Simulation summary

Nb2CN in #187 | DFT (r2SCAN) | lattice constant a 3.004 Å | lattice constant c 5.720 Å
CsMn2P2 in #139 | DFT-PBEsol | lattice constant a 3.754 Å | lattice constant c 14.47 Å [experiment: a = 4.098, c = 14.215 Å (diffraction)]
Hg3AsSe4I in #186, Sb_Se (next to 1 As and 2 Hg), site fraction 1/16 | PBE+D3(BJ) | lattice constant a 7.769 Å | lattice constant c 9.823 Å | mean distance from the doped site to its 3 nearest neighbours 2.755 Å | change in volume per atom 0.323 %
InBP2 in #156 | DFT-PBE | lattice constant a 3.654 Å | lattice constant c 6.363 Å | density 4.234 g/cm³ | mean distance to the nearest neighbour 2.142 Å | shortest distance between two atoms 1.959 Å
HfS3 in #11, biaxially strained by +1.5% in the (001) plane | PBE+D3(BJ) | lattice constant a 5.121 Å | lattice constant b 3.626 Å | lattice constant c 8.802 Å [experiment: HfS3 (P21/m): a = 5.092, b = 3.595, c = 8.967 Å (diffraction, on the paper's own axes)]
ordered In0.5Al1.5O3 in #146, Sn_Al (site 1 of 3), site fraction 1/12 | DFT-PBEsol | lattice constant a 5.046 Å | lattice constant c 13.46 Å | mean distance from the doped site to its 6 nearest neighbours 2.072 Å | change in volume per atom 3.762 %
In3ScAl2N6 in #157, Mg_In, site fraction 1/9 | DFT (r2SCAN) | lattice constant a 5.835 Å | lattice constant c 5.449 Å | mean distance from the doped site to its 4 nearest neighbours 2.067 Å | change in volume per atom -1.129 %
ZrPtS2Te2 in Pm, Br substituting for Te (next to 2 Pt and 1 Zr), 1 in 8 | rev-vdW-DF2 | lattice constant a 6.199 Å | lattice constant b 3.774 Å | lattice constant c 6.089 Å | mean distance from the doped site to its 3 nearest neighbours 2.723 Å | change in volume per atom -0.772 %
SiC7 in #111, As_Si, 1-in-4 doping, with -1% equibiaxial strain parallel to (001) | DFT-PBE | lattice constant a 3.773 Å | lattice constant c 3.859 Å | mean distance from the doped site to its 4 nearest neighbours 1.809 Å | change in volume per atom 0.834 %
karrooite (MgTi2O5) | DFT-PBEsol | lattice constant a 3.727 Å | lattice constant b 9.716 Å | lattice constant c 9.998 Å | density 3.670 g/cm³ | mean distance to the nearest neighbour 1.886 Å | shortest distance between two atoms 1.804 Å [experiment: a = 3.745, b = 9.749, c = 9.991 Å (powder XRD, on the paper's own axes), density 3.66 g/cm³]
hawleyite (CdS), In_Cd, site fraction 1/16 | DFT-PBEsol | lattice constant a 5.854 Å | mean distance from the doped site to its 4 nearest neighbours 2.515 Å | change in volume per atom 1.103 %
delafossite CuInO2 | DFT-PBEsol | lattice constant a 3.309 Å | lattice constant c 17.26 Å | density 6.404 g/cm³ | mean distance to the nearest neighbour 1.910 Å | shortest distance between two atoms 1.819 Å [experiment: a = 3.292, c = 17.388 Å (delafossite)]
ordered WGe0.4Si1.6 in #107 | DFT-PBEsol | lattice constant a 3.225 Å | lattice constant c 39.48 Å
MnP-type PtGe in #62 | DFT-PBEsol | lattice constant a 5.750 Å | lattice constant b 3.693 Å | lattice constant c 6.095 Å | density 13.74 g/cm³ | mean distance to the nearest neighbour 2.489 Å | shortest distance between two atoms 2.489 Å [experiment: a = 5.75, b = 3.72, c = 6.11 Å (powder, X-ray diffraction, on the paper's own axes)]
Ga2AlN3 in #156, P_N (site 1 of 6), site fraction 1/24 | DFT-PBEsol | lattice constant a 3.190 Å | lattice constant c 15.54 Å | mean distance from the doped site to its 4 nearest neighbours 2.181 Å | change in volume per atom 2.997 %
Y2Sc3N5 in #71, C_N (next to 4 Sc and 2 Y), doped with 10% carbon | DFT (r2SCAN) | lattice constant a 3.302 Å | lattice constant b 4.719 Å | lattice constant c 16.58 Å | mean distance from the doped site to its 6 nearest neighbours 2.357 Å | change in volume per atom 1.178 %